DFT results

## HgCN2 (space group R-3m)
PET-OMAD-S (machine-learned potential) results
V/N: 13.9 Å³ per atom
measured: HgCN2 (P21/c): volume 15.25 Å³/atom (diffraction)

## lanthanum indium bismuth selenide LaIn2BiSe4 (space group P2/m, #10), -2.4% (010) biaxial strain
r²SCAN results
V/N: 29.6 Å³ per atom

## ruthenium aluminum silicide Ru6Al5Si (space group Cmmm, #65)
GGA-PBEsol results
V/N: 13.0 Å³ per atom

## intermetallic MoMnFeAl (space group F-43m, #216)
r²SCAN results
V/N: 12.4 Å³ per atom

## rubidium manganese antimonide RbMnSb (space group P4/nmm, #129)
r²SCAN results
remark: not the ground state
V/N: 33.1 Å³ per atom
measured: volume 31.60 Å³/atom (diffraction)

## ZrHfSi4C6 (space group Cm, #8), -1% (001) biaxial strain
HSE results
V/N: 11.9 Å³ per atom

## CrV2MoN4 (space group P3m1), P3m1 order with 4% unlike pairs
SevenNet-l3i5 (machine-learned potential) results
V/N: 9.1 Å³ per atom

## intermetallic Ta2Mo5 (space group R-3m, #166)
AM05 results
V/N: 15.8 Å³ per atom

## Li2NbF6 (space group P-31m)
HSE results
V/N: 10.9 Å³ per atom
measured: volume 10.95 Å³/atom (diffraction)

## Rh2O3(II)-type iron sesquioxide, -1.5% (100) biaxial strain
r²SCAN results
V/N: 9.9 Å³ per atom
measured: unstrained Fe2O3 (R-3c): volume 10.06 Å³/atom (diffraction)

## Ca2TiSnO6 (space group Fm-3m)
r2SCAN+rVV10 results
V/N: 12.1 Å³ per atom

## intermetallic YCo2In (space group Pmma, #51)
r²SCAN results
V/N: 18.2 Å³ per atom

## AlGa6PSb6 (space group Imm2, #44)
r²SCAN results
V/N: 27.5 Å³ per atom

## MgTi2O4 (space group Fd-3m), -3.6% biaxial strain in the (111) plane
GGA-PBEsol results
V/N: 10.3 Å³ per atom

## TmMn2Sn2 (space group I4/mmm)
r²SCAN results
remark: doubtful
V/N: 23.0 Å³ per atom

## Ta6PtAl (space group Pm-3)
GGA-PBEsol results
V/N: 17.0 Å³ per atom

## intermetallic Sc6CoNi (space group Pmmm, #47), uniaxial strain ∥ [010]: +1.2%
GGA-PBEsol results
V/N: 19.5 Å³ per atom

## Lu6TeSSe (space group Cm, #8)
PET-OMat-S (machine-learned potential) results
V/N: 25.2 Å³ per atom

## rock-salt gallium(III) nitride
GGA-PBEsol results
V/N: 9.4 Å³ per atom
measured: GaN (P63mc): volume 11.52 Å³/atom (diffraction)

## molybdenum vanadium rhenium sulfide Mo2VReS8 (space group Imm2, #44), -2.4% (010) biaxial strain
rev-vdW-DF2 results
V/N: 16.9 Å³ per atom

## intermetallic MnFeCo3Ni3 (space group P4mm, #99), +2.4% (001) biaxial strain
MEAM (force field) results
V/N: 11.5 Å³ per atom

## bismuth gold fluoride BiAuF6 (space group Fm-3m, #225)
SevenNet-l3i5 (machine-learned potential) results
V/N: 20.9 Å³ per atom

## intermetallic CoCu3Al6 (space group P3m1, #156)
mBEEF results
V/N: 14.0 Å³ per atom

## Pd4In3 (space group R-3)
HSE results
V/N: 17.2 Å³ per atom

## La3Cr2N6 (space group I4/mmm), spins alternating (110) planes
r²SCAN results
V/N: 13.6 Å³ per atom

## intermetallic VWMoMn (space group P4/nmm, #129)
GGA-PBEsol results
V/N: 13.6 Å³ per atom

## magnesium cadmium zinc oxide Mg3Cd2Zn3O8 (space group Cm, #8)
SevenNet-0 (machine-learned potential) results
V/N: 13.4 Å³ per atom

## Ca2Ga2O5 (space group Ima2)
PET-OMat-S (machine-learned potential) results
V/N: 12.5 Å³ per atom

## intermetallic Sc4PtNi2Ga (space group R-3m, #166)
HSE results
V/N: 17.1 Å³ per atom

## intermetallic Zr2MnCu (space group Immm, #71)
GGA-PBEsol results
V/N: 16.1 Å³ per atom

## PtNb2S4Se2 (space group C2/m), -2.4% biaxial strain in the (010) plane
rVV10 results
V/N: 20.1 Å³ per atom

## delafossite AgScO2 (space group R-3m)
r²SCAN results
V/N: 13.8 Å³ per atom